DFT results

Formula & Space group & System & Functional & Result & measured \\
\hline
Ni3PdSe2 & Pmma & - & r2SCAN meta-GGA & formation energy per atom -0.04 eV atom⁻¹ & - \\
Pt$_3$Ni$_5$O$_{12}$ & R-3 & - & r2SCAN meta-GGA & site magnetic moment (max.) 1.59 μB; magnetization 0.00 T; energy gain of the FM state over the most stable alternative spin configuration -9 meV per magnetic atom & - \\
luzonite-type GaIn$_3$As$_4$ & P-43m & - & HSE06 hybrid DFT & calculated smallest direct gap 0.50 eV; calculated band gap including spin-orbit coupling 0.37 eV; ρ$_{calc}$ 5.49 g/cm³; decomposition energy ΔE$_d$ (compound minus competing phases) 14 meV per atom & In0.75Ga0.25As (alloy, F-43m): band gap = 0.57 eV (12 K, band-to-band photoluminescence peak); GaIn3As4 (alloy, F-43m): band gap = 0.57 eV (13 K, photoluminescence) \\
Ga4SbAsP2 & Pc & - & HSE06 hybrid DFT & calculated smallest direct gap 1.51 eV; calculated band gap including spin-orbit coupling 1.41 eV & - \\
alpha-Pt$_{12}$Si$_5$ & - & - & r2SCAN meta-GGA & formation energy per atom -0.61 eV atom⁻¹ & - \\
FeB-type YNi & Pnma & - & r2SCAN meta-GGA & formation energy per atom -0.37 eV atom⁻¹ & - \\
Sn$_4$CuPt$_3$(10-11) surface & P-3m1 & - & r2SCAN meta-GGA & work function 4.47 eV & - \\
N$_2$OC$_2$F$_{33}$P$_5$ & R3m & - & r²SCAN+rVV10 & calculated bandgap 6.87 eV & - \\
GaCsO$_2$ & I-42d & face: (0 0 1) & r²SCAN+rVV10 & relative area of the {001} form in the equilibrium morphology 6 % & - \\
Ba$_4$Hf$_4$O$_{13}$ & Immm & - & r2SCAN meta-GGA & ε$_{elec}$ from r2SCAN 4.34 & - \\
MgLaBaSbO$_6$ & Pc & - & r2SCAN meta-GGA & shear modulus 77 GPa; E 194 GPa & - \\
ZrIn$_2$CdS$_6$ & I4$_1$/amd & - & HSE06 hybrid DFT & calculated bandgap 1.72 eV & - \\
K3PtO4 & C2/m & - & r2SCAN meta-GGA & atomic volume 19.5 Å3/atom & - \\
Mn2AsTe & I-42d & - & r2SCAN meta-GGA & site magnetic moment (max.) 4.17 μB; magnetization 0.95 T; abs(P(E$_F$)) 100 %; energy gain of the FM state over the most stable alternative spin configuration 29 meV per magnetic atom & - \\
Ni3SnGe & R-3m & - & r2SCAN meta-GGA & atomic volume 14.1 Å3/atom & - \\
Hf2PbN & P63/mmc & (0001) surface & r2SCAN meta-GGA & work function 4.61 eV & - \\
Nb$_3$BiK$_{12}$O$_{16}$ & R3m & - & r2SCAN meta-GGA & ρ$_{calc}$ 3.79 g/cm³; decomposition energy ΔE$_d$ (compound minus competing phases) 35 meV per atom; E$_{coh}$ 4.53 eV atom⁻¹ & - \\
Hf$_{20}$CsHTe$_8$ & Pmm2 & - & r²SCAN+rVV10 & formation energy per atom -0.49 eV atom⁻¹ & - \\
rubidium magnesium fluoride (RbMgF$_3$) & Cmcm & - & r²SCAN+rVV10 & compression modulus 59 GPa & - \\
barium metatantalate (BaTa$_2$O$_6$) & Pbam & (100)-oriented surface & r2SCAN meta-GGA & surface energy γ 0.88 J/m² & - \\
VTi$_2$O$_6$(013) surface & C2/m & - & r²SCAN+rVV10 & work function 5.21 eV & - \\
silver aluminate (AgAlO$_2$) & P6$_3$/mmc & start: HSE06 & GW (G0W0@HSE06) & calculated bandgap 3.37 eV & AgAlO2 (orthorhombic β, Pna21): band gap = 2.95 eV \\
OsFe$_3$Mn$_3$N$_7$ & R3 & - & r2SCAN meta-GGA & formation energy per atom -0.18 eV atom⁻¹ & - \\
Fe$_9$O$_{14}$ & P2$_1$/c & - & r²SCAN+U & site magnetic moment (max.) 3.89 μB; magnetization 0.00 T; energy gain of the FM state over the most stable alternative spin configuration -218 meV per magnetic atom & - \\